When Al3CuTi2 in P63/mmc is calculated with DFT-r2SCAN, the computed band gap is 0.0 eV.

We ran r2SCAN+rVV10 on P2O5 in P21 and found that its shear modulus is 18.3 GPa and its Young's modulus is 45.9 GPa. Experimentally, P2O5 (amorphous) has a shear modulus of 12.1 GPa and a Young's modulus of 31.4 GPa.

We ran DFT-r2SCAN on Ni2Mn2SiSb in I-42d and found that its lead of parallel spins over the best other order is 180 meV per magnetic atom.

When VSc2CoN4 in P-1 is calculated with DFT-r2SCAN, the volume is 11 Å³ per atom.

When NaClF2 in R-3m is calculated with DFT-r2SCAN, the density is 2.39 g/cm³, the energy above competing phases is 9 meV/atom and the cohesive energy is 2.77 eV/atom.

When MnTiH in R3 is calculated with DFT-r2SCAN, the formation energy is -0.2 eV per atom.

We ran r2SCAN+U on Tc8Mn3Cd2Cu3O24 in Pm-3 and found that its formation energy is -1.6 eV per atom.

We ran DFT-r2SCAN on rock-salt BaO in Fm-3m and found that its electronic permittivity by r2SCAN is 3.88. In experiments on BaO (Fm-3m), the electronic permittivity is 4 (298 K).

We ran DFT-r2SCAN on NiCo2 in Pnma and found that its volume is 11 Å³ per atom.

When BeTaB in P-62m is calculated with DFT-r2SCAN, the magnetic moment is 0.0 μB per atom.

We ran DFT-r2SCAN on FePd2 in I4/mmm and found that its computed band gap is 0.0 eV.

When rock-salt ZrS is calculated with r2SCAN+rVV10, the formation energy is -1.6 eV per atom.

We ran DFT-r2SCAN on Sc2PdO4 in P2/c and found that its magnetic moment is 0.0 μB per atom.

We ran DFT-r2SCAN on the (11-20) facet of Zr2CuN3 in R3m and found that its surface energy is 1.9 J/m².

When Cr4AlSiS8 in P21 is calculated with r2SCAN+U, the magnetic moment is 1.1 μB per atom.

When the (210) facet of FeN in P42/mmc is calculated with DFT-r2SCAN, the work function is 5.3 eV.

We ran DFT-r2SCAN on Heusler Ru2MnGa in Fm-3m and found that its shear modulus is 132 GPa and its Young's modulus is 332 GPa.

We ran DFT-HSE06 on elpasolite Rb2NaAlF6 in Fm-3m and found that its computed band gap is 9.5 eV.

When Cu3(BO3)2 in C2/m is calculated with r2SCAN+U, the volume is 12 Å³ per atom. In experiments on Cu3(BO3)2 (P-1), the volume is 10.25 Å³/atom (diffraction).

We ran DFT-r2SCAN on Cr7Ge in P4/mmm and found that its formation energy is 0.0 eV per atom.

When FeCaSi in P-6m2 is calculated with DFT-r2SCAN, the bulk modulus is 59 GPa.

We ran DFT-r2SCAN on CaMgBO3F in Pnma and found that its magnetic moment is 0.0 μB per atom.

When Co8Mn4Ge3P in Pm-3m is calculated with DFT-r2SCAN, the density is 8.62 g/cm³, the energy above competing phases is 24 meV/atom, the cohesive energy is 4.41 eV/atom and the states at Fermi level is 0.27 per eV per atom.

We ran DFT-r2SCAN on WHfN3 in Pnma and found that its density is 13.36 g/cm³, its energy above competing phases is 133 meV/atom, its cohesive energy is 6.81 eV/atom and its states at Fermi level is 0.25 per eV per atom.